Formula & Symmetry & Method & Result & lab value \\
\hline
theta-CuAl2 & I4/mcm & HSEsol & elastic constant C33 220 GPa; elastic constant C44 14.7 GPa; elastic constant C66 59.7 GPa & - \\
cubic diamond (carbon) & - & r²SCAN+rVV10 & static dielectric constant 5.8 & static permittivity = 5.5 (diamond, 298 K) \\
tetragonal Cr$_5$Si$_3$ & - & HSE06+D3 & net magnetic moment 0.05 μB per atom & - \\
Th7Rh3 & P63mc & MACE-MPA-0 (a learned potential that was trained on PBE), at its own relaxed structure and not DFT's & formation energy -0.59 eV per atom & formation enthalpy = -757.3 kJ/mol (hexagonal, 298 K) \\
B2 ScPt & Pm-3m & r²SCAN+rVV10, corrected for spin-orbit coupling & formation energy -1.26 eV per atom & formation enthalpy = -209.6 kJ/mol, or -1.086 eV/atom \\
In & I4/mmm & BEEF-vdW & bulk modulus 30 GPa & bulk modulus = 41.1 GPa (tetragonal, 298 K) \\
A15 Ti$_3$Ir & - & r²SCAN+D4 & lattice constant a 4.992 Å & a = 5.008 Å (polycrystal, 295 K, powder XRD) \\
C15 TaV$_2$ & No. 227 & vdW-DF3-opt2 & spin moment of Ta 0.00 μB; spin moment of V 0.00 μB & - \\